Cs2Cd3Te4 (space group Ibam) / vdW-DF3-opt2 / volume: 37.7 Å3/atom; vs lab value: volume = 37.08 Å³/atom (diffraction)
SiB6 (space group Pm-3m) / revPBE+D3 (remark: D3 may have made this false) / volume: 9.8 Å3/atom; vs lab value: volume = 10.06 Å³/atom (diffraction)